Simulation summary

Compound	Space group	Case	measured	Theory	Remark	Result
Mg₂Pd₅Al (201)	#55	-	-	r²SCAN	-	E_vac − E_F 4.41 eV
GeSiO4	P3121	temperature: 600, bands: hse06, carriers: electrons, doping: 19	-	perturbation theory (r2SCAN)	-	high-frequency dielectric constant ε_∞ used in the AMSET calculation 2.6
ScTi2Al5	P4/mmm	(113) surface	-	PBEsol	-	E_vac − E_F 4.09 eV
chalcopyrite silver aluminum sulfide	-	-	-	full matrix elements in PBEsol, on HSE06's bands	-	electron mobility calculated with full electron–phonon matrix elements 310 cm²/Vs
Ti₄WC₅	#87	-	-	r²SCAN	-	magnetization M 0.00 μB/atom
CaTe₂O₅ (100)	#14	-	-	r²SCAN	-	ionisation energy 6.97 eV
ZrO2	P42/nmc	(103) surface	ZrO2 (tetragonal, P42/nmc): mean surface energy 0.9 J/m² (nanostructure, surface enthalpy, nanocrystalline samples, area from XRD crystallite size, oxide melt solution calorimetry)	r2SCAN+rVV10	-	surface energy per unit area 1.55 J m⁻²
Sc₄GeS₂	#62	-	-	r²SCAN	-	bulk modulus B 90 GPa
PbGa₂O₄	#40	-	volume 15.07 Å³/atom (diffraction)	first-order quasi-harmonic phonons in HSE06 (with r2SCAN's k-mesh correction)	-	vibrationally corrected HSE06 volume V at room temperature 15.52 Å³/atom; fraction of the positive contribution to thermal expansion canceled by modes with negative Grüneisen parameters at room temperature (HSE06) 5 %
Cu2BeSnS4	I-42m	-	-	r²SCAN	-	bulk modulus B 83 GPa
CaCrTeO₆	#9	-	-	HSE06	without scattering by spins	lattice contribution to the a-axis thermal conductivity at room temperature (HSE06 + BTE) 6.69 W m-1 K-1; κ_ph,b (300 K, HSE06 BTE) 6.25 W m-1 K-1; c-axis κ_l at room temperature obtained by solving the BTE at the HSE06 level 2.82 W m-1 K-1; orientation-averaged phonon thermal conductivity at room temperature excluding phonon-isotope scattering (BTE with the HSE06 hybrid functional) 5.30 W m-1 K-1; highest principal lattice thermal conductivity at room temperature from the Peierls–Boltzmann equation with the HSE06 hybrid functional 6.69 W m-1 K-1
Ag2CdGeS4	I-4	-	-	r2SCAN+rVV10	-	ΔH_f -0.43 eV per atom
Ag₃ZnIn	#198	-	-	PBEsol	-	mass density 9.71 g/cm³; ΔE vs. competing phases 64 meV/atom; density of states at the Fermi energy 0.28 per eV per atom
Cd₂ScSbO₆	#146	-	-	r²SCAN	-	mass density 6.64 g/cm³; ΔE vs. competing phases -11 meV/atom; crystal binding energy relative to isolated atoms 4.65 eV per atom
Ta₂Ru₆B	#225	-	-	Eliashberg theory (on r2SCAN's linear response, with PBEsol's spin-orbit correction)	-	electronic heat capacity coefficient calculated with r2SCAN, after any correction for spin-orbit interaction 18.43 mJ/(mol K²); superconducting transition temperature from anisotropic Eliashberg theory in r2SCAN, including any correction for spin-orbit coupling 1.0 K; r2SCAN electron-phonon coupling constant λ including any spin-orbit correction 0.41; r2SCAN-based isotropic Migdal–Eliashberg critical temperature corrected for spin-orbit interaction where applicable 0.5 K; intrinsic London penetration depth from r²SCAN, with any correction for spin-orbit coupling 50 nm; coherence length ξ of the defect-free superconductor from r2SCAN, with any correction for spin-orbit interaction 819 nm
Ge₂TeSe	#11	-	-	r²SCAN	-	ΔH_f -0.07 eV per atom
Ti2P	Pnma	(210) surface	-	r²SCAN	-	surface energy per unit area 1.96 J m⁻²
Nb6Mo3Ru	P21/m	-	-	r2SCAN+rVV10	-	magnetization M 0.00 μB/atom
IrCu₃	#221	-	-	r²SCAN	-	ΔH_f 0.10 eV per atom
CaAgAs (101̄1)	#189	-	-	r²SCAN	-	surface energy per unit area 0.86 J m⁻²
Cd₃Zr₂O₇	#36	-	-	r2SCAN+rVV10	-	V/N 13.0 Å³/atom
BaRhSn (100)	#14	-	-	r²SCAN	-	E_vac − E_F 2.55 eV
SnSi₃	#115	-	-	r2SCAN+rVV10	-	V/N 23.3 Å³/atom
LaIrO3	Pnma	-	-	perturbation theory (r2SCAN)	-	high-frequency dielectric constant ε_∞ used in the AMSET calculation 8.5
Sr₄Zn₃Si₅ (112̄8)	#187	-	-	r²SCAN	-	surface energy per unit area 0.82 J m⁻²
Cu₂Al₂Se₃S	#5	-	-	r2SCAN with independent particles and HSE06's gap	-	polarization-dependent absorption edge shift 0.22 eV; IPA optical dielectric constant 6.09
Cu2HgSiTe2Se2	Fmm2	temperature: 300, mass of: Hg, mass: 65.0	-	Boltzmann equation in r2SCAN+rVV10, with Hg's mass set to 65	-	relative coherence contribution to the lattice thermal conductivity at room temperature (BTE, r2SCAN, one element's mass changed) 11.04 %; relative weight of four-phonon processes in the scattering of heat-conducting phonons at room temperature after changing the mass of one atomic species (r2SCAN Boltzmann transport) 33.6 %; κ-weighted median phonon MFP at room temperature with mass substitution on one element (Boltzmann transport, r2SCAN meta-GGA) 15.3 nm; a-axis lattice thermal conductivity κ_lat at room temperature with mass substitution on one element (r2SCAN, phonon BTE) 1.37 W m-1 K-1; r2SCAN lattice thermal conductivity κ_lat in the b direction at room temperature from the Boltzmann transport equation with one element's mass altered 1.19 W m-1 K-1; lattice thermal conductivity along the c axis at room temperature (BTE, r2SCAN, one element's mass modified) 0.86 W m-1 K-1
SrNi₂P₄ (133)	#70	treated as non-magnetic	-	r²SCAN	-	surface energy per unit area 0.90 J m⁻²
Zr₃In (101)	#123	-	-	r2SCAN+rVV10	-	E_vac − E_F 3.63 eV
thortveitite-type indium germanate	-	-	-	HSE06 with spin-orbit coupling where it matters, averaged at 300 K, over all directions	-	average hole effective mass (HSE06) 2.59 m_e
TlCuZrSe3	Cmcm	-	-	r²SCAN	-	Λ_50 at room temperature (phonon BTE, r2SCAN) 3.2 nm; direction-averaged phonon thermal conductivity of the isotopically pure crystal at room temperature from the Boltzmann transport equation with r2SCAN 1.07 W m-1 K-1; four-phonon contribution to the total scattering rate of heat-carrying phonons at room temperature (BTE, r2SCAN) 18.1 %
Fe32O35	P1	-	-	r2SCAN+U	-	magnetization M 0.00 μB/atom